Computed values

Within r2SCAN+D3(BJ), TiPtS₃Se (#156) ((0001) biaxial strain, ε_∥ = +1.6%, ε_⊥ = 0) is found to have a lowest Γ-point phonon frequency excluding acoustic modes (imaginary reported as negative) of 31.39 cm^-1. Within SevenNet-l3i5 (machine-learned potential), Ca₂HfSe₄ (#139) is found to have a lowest Γ-point phonon frequency excluding acoustic modes (imaginary reported as negative) of -76.45 cm^-1. Mo₂P₃ (#187) was studied in r2SCAN, where its lattice parameter a equals 3.311 Å, its c-axis length equals 8.203 Å, its mass per unit volume equals 6.073 g/cm^3 and its average distance from each atom to its closest neighbor equals 2.323 Å. LaAuSi (#119) was studied in r2SCAN, where its e-ph resistivity at 300 K (I ∥ ab) equals 65.69 μΩ cm, its e-ph resistivity at 300 K (I ∥ c) equals 152.2 μΩ cm, its electron-phonon coupling strength λ equals 0.496 and its conduction-electron mean free path at 300 K equals 3.217 nm. trigonal barium disilicide was studied in PBEsol, where its e-ph resistivity at 300 K (I ∥ ab) equals 22.86 μΩ cm, its e-ph resistivity at 300 K (I ∥ c) equals 41.64 μΩ cm, its electron-phonon coupling strength λ equals 0.419 and its conduction-electron mean free path at 300 K equals 7.849 nm. cubic vanadium carbide (shear strain of +1.12% between the [110] and [001] directions) was studied in PET-OMat-S (machine-learned potential), where its lowest Γ-point phonon frequency excluding acoustic modes (imaginary reported as negative) equals 559.1 cm^-1. YLu2TaO7 (Cmcm) was studied in r2SCAN, where its directionally averaged hole effective mass (harmonic mean) equals 1.626 m_e. Within WC, Ca2SbI (R-3m) is found to have an electron effective mass m* of 0.41 m_e. RuIn₂ (#70) (under 3 GPa) was studied in HSE06, where its lowest Γ-point phonon frequency excluding acoustic modes (imaginary reported as negative) equals 45.51 cm^-1. SrAgCu₂ (#166) was studied in PBEsol, where its ΔE_f equals 0.0 eV per atom. MgPtCuGa (#216) was studied in r2SCAN, where its cell volume per atom equals 14 Å3/atom. ordered CdPbS₀.₅Te₁.₅ (#156) was studied in AM05, where its electron effective mass m* equals 0.22 m_e. Within HSE06, RhAl₃ (#63) (remark: doubtful: it includes the strain energy of another functional's geometry) is found to have a ΔE_f of -0.8 eV per atom. LaPd2Sn (R-3m) was studied in HSE06, where its elastic stiffness constant C13 equals 56.27 GPa, its elastic stiffness constant C33 equals 84.50 GPa, its elastic stiffness constant C44 equals 28.57 GPa, its Hill-averaged Poisson ratio equals 0.324, its longitudinal acoustic velocity (polycrystalline average) equals 3.743 km s⁻¹ and its v_t (polycrystal) equals 1.909 km s⁻¹. ZrVAg (#129) was studied in MS2, where its ΔE_f equals 0.0 eV per atom. GeSiN₂O (#9) was studied in PBEsol, where its ΔE_f equals -1.2 eV per atom. Within PET-OMAD-S (machine-learned potential), ZnTl₂Se₄ (#82) is found to have a ΔE_f of -0.3 eV per atom. dimolybdenum nitride (Mo₂N) (#162) was studied in r2SCAN, where its mass per unit volume equals 9.350 g/cm^3, its average distance from each atom to its closest neighbor equals 2.068 Å, its lattice parameter a equals 5.135 Å, its c-axis length equals 4.804 Å and its average distance from the Mo site to its 3 nearest neighbors equals 2.090 Å. In experiments on Mo2N (fcc, Fm-3m), the density is 9.46 g/cm³. Within PBEsol, magnesium metasilicate post-perovskite (+1% uniaxial strain parallel to [010]) (remark: without LO-TO splitting) is found to have a highest phonon wavenumber at q = 0 (without LO–TO splitting) of 802 cm^-1. As measured, unstrained MgSiO3 (R-3) has a highest zone-centre phonon of 802 cm⁻¹ (powder, 293 K, Raman spectroscopy). HfPtPdCu (#119) (+0.8% (001) biaxial strain) was studied in r2SCAN, where its lattice parameter a equals 4.018 Å, its c-axis length equals 7.665 Å, its mass per unit volume equals 14.59 g/cm^3, its average distance from each atom to its closest neighbor equals 2.776 Å, its distance from platinum to the closest atom in its first coordination shell equals 2.776 Å and its longest center-to-vertex distance in the Pt coordination polyhedron equals 2.841 Å. Within HSE06, gallium vanadate (GaVO₄) (#82) (under 6 GPa) is found to have a mass per unit volume of 3.789 g/cm^3, an average distance from each atom to its closest neighbor of 1.715 Å, a distance from vanadium to the closest atom in its first coordination shell of 1.693 Å, a longest center-to-vertex distance in the V coordination polyhedron of 1.693 Å and a relative volume change of -35.13 %. Within PBEsol, LiY₂AuO₂Te₂ (#115) is found to have a ΔE_f of -2.0 eV per atom. MgHgTe2 (Pmn21) was studied in HSE06, where its ΔE_f equals -0.7 eV per atom. krypton (Kr) (#194) (under 3 GPa) was studied in HSE06+D3 (remark: without LO-TO splitting), where its highest phonon wavenumber at q = 0 (without LO–TO splitting) equals 96 cm^-1. Li₃Ga₃SSe₅ (#8) was studied in rVV10, where its cell volume per atom equals 23 Å3/atom. Mo₂IrRh (#25) was studied in AM05, where its cell volume per atom equals 14 Å3/atom. Within SevenNet-l3i5 (machine-learned potential), Ba₂TiSnO₆ (#225) is found to have a ΔE_f of -2.6 eV per atom. Within r2SCAN, ordered KAuSe₀.₇₅S₀.₂₅ (#6) is found to have a direction-averaged optical dielectric constant of 4.119 and a n_∞ (orientational average) of 2.030. Hf₂ZrVN₄ (#47) (keeping the Hf₂ZrTiN₄ lattice) was studied in LDA, where its density of states N(E) averaged over approximately E_F ± 0.2 eV equals 0.499 states/eV per atom, its near-E_F spin polarization equals 16.74 % and its highest spin moment of any atom equals 0.634 μ_B. Within r2SCAN, RbAgCaH₄ (#107) is found to have an electron effective mass m* of 1.11 m_e. BaSrIrNiO₆ (#216) was studied in rev-vdW-DF2+SOC, where its highest spin moment of any atom equals 1.621 μ_B and its largest magnitude of the atomic orbital moment μ_L equals 0.108 μ_B. Within PET-OMat-S (machine-learned potential), CaRh₂GaSi (#107) (under 5 GPa) is found to have a lowest Γ-point phonon frequency excluding acoustic modes (imaginary reported as negative) of 153.5 cm^-1.